Simulation summary

compound; symmetry; system; functional; result; measured
ScK2RbCl6; #148; +1.5% uniaxial deformation along [11-20], cell otherwise fixed; r2SCAN+D3(BJ); calculated minimum direct band gap 4.693 eV; -
CaRbCsCl4; #107; +2.4% biaxial strain parallel to (001), zero out-of-plane strain; HSE; calculated minimum direct band gap 6.279 eV; -
2H-YCuO2; P63/mmc; -; HSE; calculated minimum direct band gap 4.071 eV; -
Mg3Te2Cl2; #199; -; HSE; calculated minimum direct band gap 3.422 eV; -
wurtzite zinc telluride; -; +2.25% [0001]/[1-100] shear strain; HSE; calculated minimum direct band gap 2.245 eV; ZnTe (P63mc): band gap 2.3 eV (nanostructure, micro-photoluminescence of single nanowires at room temperature)
zinc blende boron phosphide; #216; -3% biaxial strain parallel to (110), zero out-of-plane strain; HSE; calculated minimum direct band gap 4.128 eV; BP (F-43m): smallest direct gap 4.25 eV (film, photo- and electroreflectance)
wurtzite boron arsenide; -; under 16 GPa pressure; GGA-PBEsol; calculated minimum direct band gap 2.623 eV; BAs (zinc blende, F-43m) at ambient pressure: smallest direct gap 4.12 eV (300 K, spectroscopic ellipsometry)
Pb2CsFrF6; #225; -2.4% biaxial strain parallel to (111), zero out-of-plane strain; HSE; "calculated minimum direct band gap 3.653 eV; strain energy 8.119 meV atom⁻¹; direction-averaged in-plane stress σ_ip (positive for tension) -2.464 GPa"; -
scheelite-type CaMoO4; I41/a; -; PBE0@PBE; calculated minimum direct band gap 5.938 eV; band gap 4.76 eV (single crystal, optical absorption edge)
CdPb4S3Se2; #107; cell parameters taken from Pb4MgS3Se2; DD-r2SCANH; calculated minimum direct band gap 1.131 eV; -
Ag4S3O3; #1; biaxially strained by +1% in the (100) plane; r²SCAN; calculated minimum direct band gap 0.301 eV; -
VLiMgO4; #63; under 10 GPa pressure; DFT-LDA; calculated minimum direct band gap 3.632 eV; VLiMgO4 (Cmcm) at ambient pressure: band gap 3.43 eV (powder, UV-Vis diffuse reflectance)